DFT results

| Formula | Space group | Case | measured | Functional | Calculated energy band gap [eV] |
|---|---|---|---|---|---|
| Ta4NiCo | I422 | +1.5% uniaxial strain along [001], other dimensions held | - | PBEsol | 0.00 |
| CsRbBi2F8 | C2 | - | - | PBEsol+D3(BJ) | 4.57 |
| Na2SrAsF | P4/mmm | - | - | MS2 | 0.99 |
| K2SeO4 | I4/mmm | on the lattice of K2TeO4 | - | HISS | 2.15 |
| GeS2 | Pnnm | - | GeS2 (phase not stated): band gap = 3.4 eV | HISS | 0.85 |
| NbMoSe3Te | P3m1 | -3% biaxial strain in the (0001) plane, other dimensions held | - | MS1 | 0.00 |
| zincblende cadmium sulfide | - | +2% uniaxial strain along [110] | unstrained CdS (F-43m): band gap = 2.5 eV | GLLB-SC | 2.21 |
| ordered Ba0.75Sr0.25C2 | C2 | - | - | HSE06 | 3.43 |
| BaSrGe | F-43m | - | - | HSE06 | 0.58 |
| CaC2N2SeS | P-1 | - | - | M08-SO | 6.38 |
| FrCsPb2F6 | Fm-3m | -2.4% biaxial strain in the (111) plane | - | r2SCAN | 3.03 |
| L12 Pt3In | Pm-3m | +1.2% uniaxial strain along [001] | unstrained Pt3In (Cu3Au type, Pm-3m): band gap = 0 eV (a metal, no gap) | HSE06 | 0.00 |